Computed values

Crystal, Symmetry, Case, Method, Remark, Result, experimental value
NbOsSb, F-43m, -, HSE12, -, computed minimum direct band gap 2.518 eV; G_Hill 91.12 GPa; VRH Young's modulus 239.5 GPa; elastic constant C11 336.0 GPa; elastic constant C12 154.8 GPa; elastic constant C44 91.45 GPa, -
hafnium rhodium platinum silicide HfRhPtSi, I-4m2, -, optB86b-vdW, -, computed band-gap energy 0.0 eV, -
Ag-Cu-In compound Ag3CuIn2, Pm, -, LDA, -, density of states within about 0.2 eV of the Fermi energy 0.257 states/eV per atom, -
MoSiB4, P6/mmm, -, MACE-MPA-0 (machine-learned potential), -, lowest zone-centre optic mode frequency (negative when imaginary) -235.9 cm⁻¹, -
gray arsenic, -, uniaxial strain ε = -2% along [11-20], LDA, without LO-TO splitting, highest phonon wavenumber at q = 0 (without LO–TO splitting) 234 cm⁻¹, "As (R-3m): highest zone-centre phonon = 256 cm⁻¹ (at room temperature, by Raman spectroscopy, on a single crystal)"
Ta-Nb-Al compound TaNbAl4, F-43m, -, PBEsol, -, mean atomic volume 16 A^3/atom, -
PtCu2, Cmcm, -, rev-vdW-DF2, -, computed band-gap energy 0.0 eV, -
IrPSe, P213, -, PBEsol, -, elastic constant C44 97.75 GPa; Poisson's ratio from the Hill-averaged bulk and shear moduli 0.245; isotropic aggregate VP 5.871 km s⁻¹; polycrystalline shear wave velocity 3.410 km s⁻¹; θD^el 444.7 K, -
WPt8, I4/mmm, -, HSE06, -, density of states within about 0.2 eV of the Fermi energy 0.646 states/eV per atom, -
ZnHgC4N4Se3S, P1, -, PBEsol, -, heat of formation 0.2 eV per atom, -
hcp silver, -, (11-20)-plane biaxial strain: -1%, LDA, -, mean atomic volume 16 A^3/atom, unstrained Ag (P63/mmc): volume = 17.81 Å³/atom (diffraction)
V5Zn, Cmmm, -, HSE06, -, density of states within about 0.4 eV of the Fermi energy 0.637 states/eV per atom, -